DFT results

NbTa4 (I4/mmm), on the lattice of NbW4 by r2SCAN meta-GGA → phonon-limited resistivity at 300 K 12.6 μΩ cm
TiIn (P4/mmm), on the lattice of TiAl by DFT (PBEsol) → phonon-limited resistivity at 300 K 10.4 μΩ cm
SrMgCuSi2 (I-4m2), on the lattice of SrMgAuSi2 by DFT (PBEsol) → phonon-limited resistivity at 300 K 13.8 μΩ cm
Rh2PdAl3 (P4/mmm) by r2SCAN meta-GGA → phonon-limited resistivity at 300 K 9.9 μΩ cm
LaTiN2 (R-3m) by r2SCAN meta-GGA → phonon-limited resistivity at 300 K 31.8 μΩ cm
CaCu2Sn (R-3m), on the lattice of CaPd2Sn by r2SCAN meta-GGA → phonon-limited resistivity at 300 K 21.4 μΩ cm
RuIrCuAl3 (P2/m) by DFT (PBEsol) → phonon-limited resistivity at 300 K 10.0 μΩ cm
Hf3ZrNb2N6 (P-6m2) by DFT (PBEsol) → phonon-limited resistivity at 300 K 37.9 μΩ cm
Au5Cu (P-62m) by r2SCAN meta-GGA → phonon-limited resistivity at 300 K 4.5 μΩ cm
W4V2CN5 (P3m1), on the lattice of Nb4V2CN5 by DFT (PBEsol) → phonon-limited resistivity at 300 K 28.4 μΩ cm
VTa4 (R-3m) by r2SCAN meta-GGA → phonon-limited resistivity at 300 K 26.2 μΩ cm
TiNb2Mo2N5 (P3m1) by DFT (PBEsol) → phonon-limited resistivity at 300 K 69.2 μΩ cm
TaTi2Mo3 (P4/mmm) by DFT (PBEsol) → phonon-limited resistivity at 300 K 22.8 μΩ cm
MoCuPt (I4mm) by r2SCAN meta-GGA → phonon-limited resistivity at 300 K 16.3 μΩ cm
CaYPd4Mg2 (P-6m2) by DFT (PBEsol) → phonon-limited resistivity at 300 K 11.6 μΩ cm
TaW2Si6 (C222) by DFT (PBEsol) → phonon-limited resistivity at 300 K 36.2 μΩ cm
Ti2WSi2 (P4/mbm) by DFT (PBEsol) → phonon-limited resistivity at 300 K 31.2 μΩ cm
TiNbSiC (P-3m1) by DFT (PBEsol) → phonon-limited resistivity at 300 K 16.8 μΩ cm
LaPdSi (P63/mmc) by DFT (PBEsol) → phonon-limited resistivity at 300 K 56.9 μΩ cm
Y3Pd2Ga (P4/mmm) by DFT (PBEsol) → phonon-limited resistivity at 300 K 29.1 μΩ cm
ScNi2B2 (C2/c) by r2SCAN meta-GGA → phonon-limited resistivity at 300 K 84.7 μΩ cm
PtPdGeSi (Pmn21), on the lattice of PtNiGeSi by r2SCAN meta-GGA → phonon-limited resistivity at 300 K 14.6 μΩ cm
α-titanium (P63/mmc) by DFT (PBEsol) (remark: doubtful) → phonon-limited resistivity at 300 K 53.8 μΩ cm; vs expt.: resistivity = 42 μΩ cm (α, hcp, 293 K)
Pt2CuAl (P4/mmm) by DFT (PBEsol) → phonon-limited resistivity at 300 K 11.4 μΩ cm
HfCo2B2 (I4/mmm) by DFT (PBEsol) → phonon-limited resistivity at 300 K 7.3 μΩ cm
nickel trialuminide (Cmcm) by DFT (PBEsol) → phonon-limited resistivity at 300 K 9.3 μΩ cm; vs expt.: NiAl3 (Pnma): resistivity = 28.8 μΩ cm (298 K, printed as conductivity)
full-Heusler ScPd2Sn by r2SCAN meta-GGA → phonon-limited resistivity at 300 K 47.3 μΩ cm; vs expt.: resistivity = 86.38 μΩ cm (polycrystal, 300 K, ac van der Pauw four-probe)
ZrNi2B2 (I4/mmm) by DFT (PBEsol) → phonon-limited resistivity at 300 K 14.1 μΩ cm
Ti2MoZn (Fm-3m) by DFT (PBEsol) → phonon-limited resistivity at 300 K 41.1 μΩ cm
LaAuNiZn (R3m) by DFT (PBEsol) → phonon-limited resistivity at 300 K 19.2 μΩ cm
D022 MoNi3 (I4/mmm) by DFT (PBEsol) → phonon-limited resistivity at 300 K 18.7 μΩ cm
W3NbC4 (Cmm2) by r2SCAN meta-GGA → phonon-limited resistivity at 300 K 18.1 μΩ cm